Computed values

B2 rubidium chloride, ε_[110] = +1.2%, uniaxial by SevenNet-l3i5 (machine-learned potential) -> volume 32.2 Å³/atom [measured: unstrained RbCl (Fm-3m): volume = 35.63 Å³/atom (diffraction)]
TiSiC2 in P3m1, pressure: 12 GPa by DFT (LDA) -> calculated band gap 1.08 eV
Co2Pt5NiSi8 in Cm, ε_[100] = +2%, uniaxial by DFT-PBEsol -> density of states within about 0.4 eV of the Fermi level 0.265 states/eV per atom, energy relative to the unstrained cell 3.357 meV/atom, uniaxial stress, positive in tension 4.067 GPa
orthorhombic germanium monosulfide in Pnma by rVV10 -> bulk modulus 31 GPa [measured: bulk modulus = 40.7 GPa (alpha-SnS type)]
TaO2H in P4/mmm by DFT (LDA) (remark: doubtful: it includes the strain energy of another functional's geometry) -> formation energy -2.05 eV/atom
Ba2AgInO4 in P4/mmm by DFT-PBE -> bulk modulus 77 GPa
Pb2Hg2S3Se in R3m by DFT-PBE -> electron effective mass 0.19 m_e
ordered KCl0.75Br0.25 in R-3m, (0001)-plane biaxial strain: +3%, cell clamped out of plane by DFT-PBEsol -> calculated band gap 4.43 eV
ordered Cd0.8Hg0.2Te in R3m by PET-OMat-S (machine-learned potential) -> bulk modulus 34 GPa
ordered Ta0.5Nb0.5Co2 in P-6m2, (0001)-plane biaxial strain: +2% by DFT-PBEsol -> volume 12.5 Å³/atom
SnPtS4, 2D sheet by DFT-PBE -> ionization potential 6.05 eV
Sr2TiSnO6 in Fm-3m by DFT-PBEsol -> formation energy -2.78 eV/atom
InGaSSe, 2D sheet by rSCAN -> electron affinity 4.44 eV
RhMoAl2 in P4/mmm by DFT-PBE (remark: without LO-TO splitting) -> highest zone-center phonon 380 cm-1
ordered Hf0.25Ti0.75O2 in Pm, (001)-plane biaxial strain: +2% by RPBE -> calculated smallest direct gap 3.019 eV
WRu3 in Pm-3m, same cell size and shape as NbRu3 by PET-OMat-S (machine-learned potential) -> shear modulus (Hill average) 142.8 GPa, Young's modulus (Hill average) 361.5 GPa, elastic constant C11 377.5 GPa, elastic constant C12 197.2 GPa, elastic constant C44 194.3 GPa, Poisson's ratio (Hill average) 0.266